Computed values

Crystal	Symmetry	System	Theory	Remark	Volume [Å3/atom]	lab value
SnPb5SiC	I-4, No. 82	-	r2SCAN meta-GGA	-	31.2	-
ZrAl2Si	Cmcm, No. 63	-	rev-vdW-DF2	-	16.9	-
CaCuO2	P4/mmm, No. 123	+1% uniaxial strain parallel to [100]	GGA-PBEsol	-	11.5	-
In2Ga2AlAs5	Imm2, No. 44	-	GFN1-xTB (tight binding)	-	24.0	-
In2GaAlSe4	C2, No. 5	(001) biaxial strain, ε = +1.5%	PET-MAD-S 1.6 (machine-learned potential)	doubtful: it relaxed to a cell whose proportions differ from the given one's by over 8%	28.7	-
GaAlN2	P-4m2, No. 115	(001) biaxial strain, ε = +1.6%	DFT-LDA	-	10.8	-
Sc4PSe3	Pm-3m	+2% biaxial strain in the (111) plane	GGA-PBEsol	-	19.6	-
Sn6STe5	P-3m1	at 3 GPa	r2SCAN meta-GGA	-	29.1	-
PtAu4	I4/m, No. 87	-	EAM (force field)	-	16.5	-
HfPtS4	P-3m1, No. 164	-	r2SCAN+rVV10	-	20.6	-
Ti2Rh	I4/mmm, No. 139	-	SG4	-	14.9	-
Ti4Ru	R-3m, No. 166	-	HSE06 hybrid DFT	-	15.9	-
BaS2	Immm, No. 71	(010) biaxial strain, ε = +3.6%	WC	-	30.5	unstrained BaS2 (C2/c): volume 29.04 Å³/atom (diffraction)
Cu2HgGeS2Te2	C2, No. 5	(010) biaxial strain, ε = -2%	DFT-LDA	-	22.4	-
La2RhGe	Amm2	-	HSE06 hybrid DFT	-	25.3	-
Ti6PdPt	Pm-3	+0.75% biaxial strain in the (110) plane	PET-OMat-S (machine-learned potential)	-	16.2	-